Q: What does DFT (LDA) give for the (311) face of cubic SrF2 in Fm-3m, cubic (slab thickness = 5.3 Å)?
A: The calculated smallest direct gap is 4.869 eV.

Q: What does DFT (PBE) give for the (110) face of ZrTiCu2 in P4/mmm, tetragonal (slab thickness = 4.4 Å)?
A: The work function is 3.80 eV.

Q: What does hybrid DFT (HSE06) give for the (10-10) face of wurtzite SiC (film thickness: 13.3 Å, termination: H)?
A: The calculated band gap is 3.57 eV.
Experimentally, bulk SiC (2H, P63mc) has a band gap of 3.2 eV.

Q: What does DFT (r2SCAN) give for Si substituting for In in AuIn2 in Fm-3m (1 in 16)?
A: The density of states within about 0.4 eV of the Fermi level is 0.312 states/eV per atom.

Task: estimate the DFT (PBEsol) result for LaSiGeTaO8 in I-4m2, tetragonal (remark: doubtful).
Answer: mean electron effective mass 2.00 m_e

Task: estimate the DFT (PBEsol) result for the (110) surface of MnCo3 in P4/mmm (7.9 Å film).
Answer: surface energy 2.58 J/m2

Task: estimate the AM05 result for the (010) face of Ta2O5 in Pmmn, orthorhombic (slab thickness = 6.5 Å).
Answer: ionization energy 5.42 eV

Task: estimate the DFT (PBEsol) result for CuSO4 in Cmcm, orthorhombic.
Answer: density 4.033 g/cm³, mean distance to the nearest neighbour 1.561 Å, lattice constant a 5.215 Å, lattice constant b 7.786 Å, lattice constant c 6.475 Å and mean distance from S to its 4 nearest neighbours 1.488 Å
In the lab, CuSO4 (chalcocyanite, Pnma) shows a density of 3.89 g/cm³ (calculated from the cell, X-ray cell).

Q: What does PET-OMat-S (machine-learned potential) give for TiSn3S8 in R-3m, rhombohedral?
A: The shear modulus (Hill average) is 25.42 GPa, the Young's modulus (Hill average) is 62.24 GPa, the elastic constant C11 is 75.55 GPa, the elastic constant C12 is 21.03 GPa, the elastic constant C13 is 16.51 GPa and the elastic constant C33 is 79.12 GPa.

Task: estimate the SevenNet-l3i5 (machine-learned potential) result for Mo2C in Pbcn.
Answer: volume 12.6 Å³/atom

Task: estimate the r²SCAN+rVV10 result for a neutral Pd vacancy (next to 2 Pd, 2 Pt and 6 Si) in IrPtPd2Si4 in Pm (32-atom cell).
Answer: density of states within about 0.4 eV of the Fermi level 0.221 states/eV per atom

Q: What does DFT (PBEsol) give for a (001) film of Fe2Ni3 (about 13 Å thick ({110} on the underlying cubic axes), with Pt for the outermost Ni)?
A: The density of states within about 0.2 eV of the Fermi level is 0.951 states/eV per atom, the spin polarisation near the Fermi level is -61.94 % and the largest spin moment on one atom is 2.845 μB.

Task: estimate the DFT (PBEsol) result for the (110) surface of PdNiGaAl in P4mm (8.3 Å film).
Answer: work function 4.81 eV

Task: estimate the DFT (PBEsol) result for a (110) surface slab of HfRu (~9 Å thick, outermost Hf replaced by Ti).
Answer: mean distance to the nearest neighbour 2.619 Å, height between the outermost atoms 6.514 Å and distance from a replaced site to the nearest atom of the rest of the film 2.628 Å

Task: estimate the DFT (PBE) result for Ga2PAs in Cm, monoclinic.
Answer: lattice constant a 6.890 Å, lattice constant b 3.979 Å, lattice constant c 6.894 Å, density 4.572 g/cm³, mean distance to the nearest neighbour 2.412 Å and mean distance from P to its 4 nearest neighbours 2.411 Å

Q: What does DFT (LDA) give for a free-standing 2D crystal of ZrSe2 in P6_3/mmc, hexagonal (number of layers: 2)?
A: The electron affinity is 5.91 eV.
Experimentally, ZrSe2 (P-3m1) has an electron affinity of 5.02 eV ((001) face, photoemission threshold minus known band gap).

Task: estimate the DFT (LDA) result for a free-standing 2D crystal of NbSe2Br2 in P-1, triclinic (1 monolayer).
Answer: electron affinity 4.44 eV

Q: What does DFT (r2SCAN) give for the (110) face of InAlN2 in I-42d, tetragonal (slab thickness = 10.0 Å)?
A: The electron affinity is 4.13 eV.

Task: estimate the DFT (PBE) result for the (100) face of Al6P3Sb2As in C2, monoclinic (slab thickness = 18.4 Å).
Answer: mean distance to the nearest neighbour 2.443 Å, distance between the film's outermost nuclei 17.18 Å and shortest distance between two atoms 2.342 Å

Q: What does PET-OMAD-S (machine-learned potential) give for the (110) face of zinc-blende CdS (slab thickness = 4.2 Å)?
A: The surface energy is 0.36 J/m2.

Q: What does DFT (PBEsol) give for the (100) face of WMo in Cmmm, orthorhombic (slab thickness = 7.9 Å)?
A: The work function is 4.17 eV.

Task: estimate the DFT (r2SCAN) result for a (001) surface slab of NiSi (~11 Å thick, outermost Ni replaced by Pd).
Answer: density of states within about 0.2 eV of the Fermi level 0.297 states/eV per atom

Q: What does PET-MAD-S 1.6 (machine-learned potential) give for MoSi3C4 in P3m1, trigonal?
A: The elastic constant C44 is 96.76 GPa, the Poisson's ratio (Hill average) is 0.250, the longitudinal speed of sound in a polycrystal is 9.318 km/s, the transverse speed of sound in a polycrystal is 5.381 km/s and the elastic Debye temperature is 801.0 K.

Q: What does DFT (LDA) give for Ge3Si2C in Imm2, orthorhombic?
A: The bulk modulus is 104 GPa.